formula, symmetry, case, functional, remark, atomic volume [A^3/atom], experiment
SrAgLiSi2, I-4m2, -, SevenNet-l3i5 (machine-learned potential), -, 20, -
gallium(III) antimonide, -, (111)-plane biaxial strain: +2.4%, LAK, -, 32, -
ordered PbSnSe0.5S0.5Te, Pm, -, SOGGA11, -, 29, -
TiSnS2Se2, Imm2, -, GGA-PBEsol, -, 23, -
Be2CdZn2Te5, R3m, -, GGA-PBEsol, -, 27, -
CuAl, P4/mmm, -, MACE-MPA-0 (machine-learned potential), doubtful: it relaxed to a cell whose proportions differ from the given one's by over 8%, 13, CuAl (C2/m): volume = 14.03 Å³/atom (diffraction)
LiAgB2Te4, I-4, -, vdW-DF3-opt1, -, 23, -
strontium hafnium oxide, R-3, (0001)-plane biaxial strain: -1%, r²SCAN, -, 15, -
SnGeSi4, P3m1, under 2 GPa, LAK, -, 23, -
FrCsAt2, P4/mmm, (001)-plane biaxial strain: -0.8%, r²SCAN, -, 53, -
Hf3FeRh2, P4/mmm, -, OFR2, -, 16, -
WIrTiAl, F-43m, -, HSE06, -, 15, -
Sr3Zn3BiAs2H3, R3, at 2.5 GPa, r2SCAN+D3(BJ)-ATM, -, 19, -
Ca3W2N6, I4/mmm, (001)-plane biaxial strain: -1.2%, HSE06, -, 13, -
Na2ZnSiS2Se2, Fmm2, -, SCAN+rVV10, -, 24, -
hafnium(IV) silicate, I41/amd, -, HSE06, -, 11, volume = 10.73 Å³/atom (diffraction)